hcp silver (P6_3/mmc), +1.5% biaxial strain in the (0001) plane by GFN1-xTB (tight binding) → lowest zone-center optical phonon frequency (negative if imaginary) 72.33 cm^-1
Al5BN6 (P3m1), at 10 GPa by PBE0@PBE → calculated min. direct gap 6.676 eV
WMo2C3 (P-6m2) by SevenNet-l3i5 (machine-learned potential) → bulk modulus B_0 382 GPa
ordered In0.75Ga0.25Se (P3m1) by r2SCAN+D4 → reciprocal of the direction-averaged inverse hole effective mass 0.211 m₀
tantalum niobium oxide TaNbO5 (Pm), at 4 GPa by LDA → lattice parameter a 3.778 Å, b 3.792 Å, c-axis lattice parameter 6.669 Å, crystal density 6.396 g/cm³, average nearest-neighbor distance ⟨d_NN⟩ 1.893 Å, longest Ta bond length in the first coordination shell 2.123 Å
HfTi2MoSi8 (Pm) by PBEsol → mean atomic volume 14.4 Å³/atom
LaIrGe3 (I4mm), at 2 GPa by LDA (VWN) → average DOS within approximately ±0.2 eV of the Fermi level 0.316 states/eV per atom
Pb2OTe (R-3m) by SevenNet-0 (machine-learned potential) → elastic constant C11 57.18 GPa, elastic constant C12 72.42 GPa, elastic constant C13 44.04 GPa, elastic constant C33 74.09 GPa, elastic constant C44 26.20 GPa
LuAP (R3c) by WC → reciprocal of the direction-averaged inverse hole effective mass 1.755 m₀
HfZrTi2Cr8 intermetallic (P3m1) by PET-OMat-S (machine-learned potential) → polycrystalline shear modulus in the Voigt-Reuss-Hill approximation 53.41 GPa, Hill Young's modulus E_H 146.0 GPa, elastic constant C11 262.7 GPa, elastic constant C12 144.0 GPa, elastic constant C13 139.4 GPa, elastic constant C33 271.2 GPa
alpha-tin monoxide, -0.8% biaxial strain in the (100) plane by LDA → mean atomic volume 16.5 Å³/atom [experiment: unstrained SnO (P4/nmm): volume 17.48 Å³/atom (diffraction)]
MnP-type palladium monosilicide (Pnma) by PBEsol → average DOS within approximately ±0.2 eV of the Fermi level 0.256 states/eV per atom
FeIrMn2 intermetallic (Fm-3m), +1% uniaxial strain along [001], other dimensions held by PBE → average DOS within approximately ±0.2 eV of the Fermi level 0.884 states/eV per atom, Fermi-surface average of v_F 3.181 10⁵ m/s, near-E_F spin polarization 81.64 %, maximum local spin moment 2.689 Bohr magnetons, strain energy per atom 0.932 meV per atom, uniaxial stress σ (positive in tension) 2.571 GPa
rock-salt PbSe (Fm-3m), +2% biaxial strain in the (111) plane, other dimensions held by PBE → reciprocal of the direction-averaged inverse hole effective mass 0.152 m₀, strain energy per atom 7.418 meV per atom, average in-plane normal stress (+ tensile, − compressive) 1.925 GPa [experiment: unstrained PbSe (Fm-3m): hole mass 0.34 m_e (300 K)]
CdSiN2 (R3m) by PBE+D3(BJ) → mean atomic volume 12.2 Å³/atom
Bi2CuSn (Pm) by PBEsol → crystal density 9.761 g/cm³, average nearest-neighbor distance ⟨d_NN⟩ 2.848 Å, lattice parameter a 3.155 Å, b 3.358 Å, c-axis lattice parameter 9.739 Å, β angle of the conventional unit cell 98.37 °
ordered AlP0.25Sb0.75 (P-4m2), +1.5% shear strain between [001] and [110] by optB88-vdW → calculated min. direct gap 0.906 eV
NaLaFeTaO6 (F-43m) by r²SCAN → mean atomic volume 12.2 Å³/atom
MnPS3 (C2/m) by r²SCAN (remark: doubtful: it includes the strain energy of another functional's geometry) → formation energy per atom -0.69 eV atom⁻¹
scandium indium aluminum nitride Sc2InAlN4 (Pmmm) by r2SCAN0 → calculated band gap 3.03 eV
LuNi4Sn intermetallic (F-43m), -0.5% biaxial strain in the (001) plane by PBEsol → crystal density 10.76 g/cm³, average nearest-neighbor distance ⟨d_NN⟩ 2.560 Å, smallest first-neighbour distance of nickel 2.418 Å, longest Ni bond length in the first coordination shell 2.441 Å, out-of-plane strain ε_⊥ for the (001) orientation 0.592 %
ordered InTe0.5Se0.5, ultrathin sheet by PBE → mean in-plane stiffness (2D Young's modulus) 41.45 N/m
tungsten nitride W4N3 (I4/mmm) by r²SCAN → average DOS within approximately ±0.2 eV of the Fermi level 0.690 states/eV per atom
lead zirconium titanium oxide Pb3ZrTi2O9 (Cmm2), at 5 GPa by PET-OMAD-S (machine-learned potential) → mean atomic volume 12.7 Å³/atom
gallium aluminum antimonide Ga2AlSb3 (P3m1) by LDA → polycrystalline shear modulus in the Voigt-Reuss-Hill approximation 32.07 GPa, Hill Young's modulus E_H 80.80 GPa, elastic constant C11 104.6 GPa, elastic constant C12 34.92 GPa, elastic constant C13 28.67 GPa
Al2NP (P3m1), +0.75% biaxial strain in the (0001) plane by HSE06+D3(BJ) → calculated min. direct gap 0.287 eV
W2O3S3 (Cmm2) by PBE+D3(BJ) → mean atomic volume 22.4 Å³/atom
CdSb2TiS6 (R3) by PBEsol → electron band mass 0.57 m₀
MgSiPAs (R3m) by rev-vdW-DF2 → crystal density 2.895 g/cm³, average nearest-neighbor distance ⟨d_NN⟩ 2.365 Å, lattice parameter a 3.942 Å, c-axis lattice parameter 20.24 Å, avg. 1NN shell distance (Mg site) 2.492 Å
zirconium niobium molybdenum nitride ZrNb2MoN4 (P2/m) by MACE-MPA-0 (machine-learned potential) → formation energy per atom -0.89 eV atom⁻¹
barium copper fluoride BaCuF4 (Cmc2_1), +1% uniaxial strain along [100] by PBEsol → lattice parameter a 4.390 Å, b 13.90 Å, c-axis lattice parameter 5.550 Å, crystal density 5.429 g/cm³, average nearest-neighbor distance ⟨d_NN⟩ 2.091 Å, smallest first-neighbour distance of copper 1.917 Å [experiment: BaCuF4 (Cmc21): a = 4.476, b = 13.972, c = 5.551 Å (on the paper's own axes)]
molybdenum diselenide, ultrathin sheet by PBE → work function Φ 4.56 eV